DFT results

cubic ZrO2 (space group Fm-3m) by r²SCAN -> K0 258 GPa; vs experimental value: ZrO2 (cubic, Fm-3m): bulk modulus 239 GPa (film, nanostructure, nanocrystalline, 5-10 nm grains, stabilizer-free, derived from indentation, nanoindentation)
FeIr2Zn (space group P4/mmm, No. 123) by GGA-PBEsol (remark: not the ground state) -> K0 246 GPa
MoCo3 (space group P-6m2, No. 187) by GGA-PBEsol -> enthalpy of formation 0.17 eV/atom; vs experimental value: MoCo3 (P63/mmc): formation enthalpy -21.2 kJ/mol (298 K, solid-electrolyte emf data)
In3Ga4AlAs8 (space group Pm), +1% biaxial strain in the (010) plane by r²SCAN -> average volume per atom 25.2 Å³ per atom
Sc2FeZn4Ge2 (space group I4/mmm, No. 139), no spin by GGA-PBEsol -> density of electronic states g(E) within roughly 0.4 eV on either side of the Fermi level 0.704 states/eV per atom, energy relative to the ferromagnetically initialized state 337.0 meV per Fe atom
ordered Sn0.25Ge0.75 (space group R3m, No. 160), at 1.5 GPa by GGA-PBEsol -> density of electronic states g(E) within roughly 0.2 eV on either side of the Fermi level 0.058 states/eV per atom
TiNbCu8 (space group P4/m, No. 83) by MACE-MPA-0 (machine-learned potential) -> Hill shear modulus 43.80 GPa, Hill-averaged Young's modulus 119.4 GPa, elastic tensor component C11 195.9 GPa, elastic tensor component C12 124.6 GPa, elastic tensor component C13 120.9 GPa, elastic tensor component C33 183.1 GPa
SnGeBi4Se8, sheet, +1% biaxial strain in its plane by mTASK (remark: doubtful) -> electron affinity χ 5.42 eV
Ag3Ir2Co5 (space group P3m1, No. 156) by vdW-DF-cx -> computed band-gap energy 0.00 eV
AgBr3 (space group R-3m) by TASK -> computed band-gap energy 0.84 eV
NiAgCu6 (space group Pmm2) by HSE -> average volume per atom 12.6 Å³ per atom
YWF6 (space group Fm-3m, No. 225), +1% biaxial strain in the (001) plane, other dimensions held by CHGNet 0.3.0 (machine-learned potential) -> E_strain 3.130 meV atom⁻¹, average in-plane stress (tensile positive) 2.328 GPa
Ga2GeN (space group P63/mmc, No. 194) by OFR2 -> density of electronic states g(E) within roughly 0.2 eV on either side of the Fermi level 0.343 states/eV per atom
CuRh2O4 (space group Fd-3m) by r²SCAN -> density of electronic states g(E) within roughly 0.4 eV on either side of the Fermi level 0.695 states/eV per atom, DOS spin polarization near EF -44.76 %, highest spin moment of any atom 0.359 μ_B; vs experimental value: CuRh2O4 (I41/amd): ordered moment 0.56 μB (for Cu, reduced by quantum fluctuations, at 4 K, by neutron diffraction, on a powder)
AgIn2AsS4 (space group Pmn21, No. 31) by r²SCAN -> density of electronic states g(E) within roughly 0.4 eV on either side of the Fermi level 0.214 states/eV per atom
HfSn2S3Se3 (space group R3, No. 146) by optB88-vdW -> computed band-gap energy 0.38 eV
BaSrTi2O6 (space group P4mm), +1.6% biaxial strain in the (001) plane by HSEsol -> computed minimum direct band gap 3.368 eV; vs experimental value: BaSrTi2O6 (alloy, Pm-3m): smallest direct gap 3.96 eV (film, optical transmittance)
SrMnIn3 (space group Pm-3m), +2% uniaxial strain along [001] by DFT-LDA -> computed band-gap energy 0.00 eV
Sc2In2N3F3 (space group C2, No. 5) by GGA-PBEsol -> median of the energy distribution of optical transitions 5.381 eV
PtGe2SeTe2 (space group Imm2, No. 44) by r²SCAN -> density 7.345 g/cm3, average nearest-neighbor distance 2.569 Å, a-axis lattice constant 4.470 Å, lattice parameter b 16.34 Å, lattice parameter c 4.175 Å, mean distance between the platinum site and the 6 closest atoms 2.946 Å
Ba4Al6O12Se (space group I-43m, No. 217) by mBJ (remark: doubtful) -> directionally averaged hole effective mass (harmonic mean) 7.369 m_e
Ti8GaC4 (space group I4/m, No. 87) by GGA-PBEsol -> density of electronic states g(E) within roughly 0.4 eV on either side of the Fermi level 0.609 states/eV per atom
BaMgAg2Nb2O8 (space group P-3, No. 147) by HSE (remark: doubtful) -> directionally averaged hole effective mass (harmonic mean) 3.076 m_e
Li6Cu2In (space group Immm) by r²SCAN -> density 3.384 g/cm3, average nearest-neighbor distance 2.536 Å, a-axis lattice constant 4.332 Å, lattice parameter b 7.833 Å, lattice parameter c 8.203 Å, mean distance between the lithium site and the 12 closest atoms 2.811 Å
Ta4Os2NiPdSn4 (space group I-4, No. 82), -1.5% biaxial strain in the (001) plane by HSE -> relative change in the (001) interplanar spacing 1.460 %
M-Nb2O5, -2% uniaxial strain along [110] by r²SCAN -> E_strain 5.380 meV atom⁻¹, uniaxial stress (+ tensile, − compressive) -6.160 GPa
ScHf3Co8 (space group R3m, No. 160) by r²SCAN -> computed band-gap energy 0.00 eV
cinnabar (HgS), -0.75% biaxial strain in the (11-20) plane by HSE06+D3 -> lattice parameter c 9.547 Å, density 7.684 g/cm3, average nearest-neighbor distance 2.367 Å, smallest first-neighbour distance of mercury 2.367 Å, relative change in the (11-20) interplanar spacing 0.397 %; vs experimental value: unstrained HgS (cinnabar, P3121): density 8.12 g/cm³ (293 K); unstrained HgS (α (cinnabar), P3121): c = 9.495 Å (X-ray diffraction)
In6AsN5 (space group P31m, No. 157) by SevenNet-l3i5 (machine-learned potential) -> average volume per atom 17.8 Å³ per atom
Hf2ZrTi3Sn3 (space group Amm2, No. 38) by PET-MAD-S 1.6 (machine-learned potential) -> average volume per atom 20.7 Å³ per atom
Li14P2N6O3 (space group P-3, No. 147), +2.4% biaxial strain in the (0001) plane by GGA-PBEsol -> average volume per atom 9.1 Å³ per atom
TaNb2Ni2Al7 (space group Cm), +3% uniaxial strain along [010] by r²SCAN -> a-axis lattice constant 13.48 Å, lattice parameter b 5.555 Å, lattice parameter c 4.890 Å, density 6.115 g/cm3, average nearest-neighbor distance 2.643 Å, smallest first-neighbour distance of aluminum 2.591 Å